Computed values

LDA gives Pb3Ge2Sn [I-4m2] a DOS within ~0.2 eV of E_F of 0.258 states/eV per atom.
optPBE-vdW gives ZnAl2HfN4 [I-42m] a G_VRH of 74.10 GPa, a polycrystalline Young's modulus (Hill) of 193.6 GPa, an elastic modulus C11 of 217.0 GPa, an elastic modulus C12 of 135.0 GPa and an elastic modulus C13 of 136.7 GPa.
GGA-PBEsol gives ZrTe [P-6m2] an atomic volume of 23.3 A^3/atom. Experimentally, it has a volume of 23.68 Å³/atom (diffraction).
LDA gives Cs2TlRhCl6 [Fm-3m] a polycrystalline Poisson's ratio ν (Hill average) of 0.313, a polycrystalline P-wave velocity of 3.256 km/s, a transverse wave speed c_T in a polycrystalline solid of 1.700 km/s and an elastic-constant Debye temperature T_D of 188.1 K.
GGA-PBEsol gives V2Ir3Ag [P4/mmm] an enthalpy of formation of -0.25 eV per atom.
HSE gives Sc2TaPO8 [Cmmm] (at 6 GPa) an atomic volume of 10.3 A^3/atom.
EAM (force field) predicts that TiPt3 [Pmmn] has an atomic volume of 15.6 A^3/atom. Measurements on TiPt3 (P-3m1) find a volume of 14.61 Å³/atom (diffraction).
r²SCAN predicts that RhPd8 [I4/mmm] ((001) plane strained biaxially by +1.5%) has a lattice constant a of 8.402 Å, a unit-cell edge length c of 3.812 Å, a crystallographic density D_x of 11.78 g cm⁻³, a mean nearest-neighbor separation of 2.739 Å, a shortest center-to-vertex distance in the Pd coordination polyhedron of 2.736 Å and a maximum first-shell bond length around palladium of 2.827 Å.
GGA-PBEsol predicts that Cs2AlF6 [P-3m1] (at 15 GPa) has a bulk elastic modulus of 103 GPa.
HSE predicts that LuMgF5 [C2/c] has a computed E_gap of 9.36 eV.
GLLB-SC predicts that C7H3IN4 [P21] (at 4.5 GPa) (remark: doubtful) has an electron effective mass m* of 2.86 m0.
MS0 gives Rb2Hg3Sn2S8 [P-1] (remark: doubtful: it includes the strain energy of another functional's geometry) an enthalpy of formation of -0.58 eV per atom.
SevenNet-0 (machine-learned potential) predicts that La2AsN [P4/mmm] has an enthalpy of formation of -1.16 eV per atom.
AM05 gives Cs2RuF6 [Fm-3m] a largest single-site spin moment (m_max) of 1.528 Bohr magnetons.
r²SCAN predicts that MnAgIn2Te4 [I-42m] has a DOS within ~0.2 eV of E_F of 0.344 states/eV per atom, a DOS spin polarization near E_F of -69.60 % and a largest single-site spin moment (m_max) of 4.119 Bohr magnetons.
r²SCAN gives LaYO3 [P-6m2] a computed lowest direct bandgap of 2.609 eV.
GGA-PBEsol gives LaSeF [P63/mmc] (+2% biaxial strain in the (0001) plane) (remark: without LO-TO splitting) a highest optical phonon frequency at Γ of 271 cm⁻¹.
HSE gives Sb [P63/mmc] (remark: doubtful: it relaxed to a cell whose proportions differ from the given one's by over 8%) a computed E_gap of 0.00 eV. When Sb (amorphous) is measured, the band gap is 0.1 eV.
vdW-DF-C09 gives CoAgPtNiAl4 [Pmmm] (remark: doubtful: it includes the strain energy of another functional's geometry) an enthalpy of formation of -0.57 eV per atom.
HSE gives Cu3AsS4 [P-43m] (under uniaxial strain of +1% in the [001] direction) a DOS within ~0.2 eV of E_F of 0.104 states/eV per atom.
PET-OMat-S (machine-learned potential) predicts that InAl7As7Bi [Cm] (remark: without LO-TO splitting) has a highest optical phonon frequency at Γ of 365 cm⁻¹.
HSE gives copper aluminium disulphide [Fdd2] a median of the energy distribution of optical transitions of 7.892 eV.
PET-OMat-S (machine-learned potential) predicts that CoPt3Ni3 [Imm2] has a lowest zone-centre optic mode frequency (negative when imaginary) of 59.27 cm⁻¹.
GGA-PBEsol gives alpha-IrSn4 a DOS within ~0.4 eV of E_F of 0.286 states/eV per atom, a G_VRH of 43.57 GPa, a polycrystalline Young's modulus (Hill) of 112.8 GPa, an elastic modulus C11 of 139.7 GPa, an elastic modulus C12 of 64.87 GPa and an elastic modulus C13 of 61.69 GPa.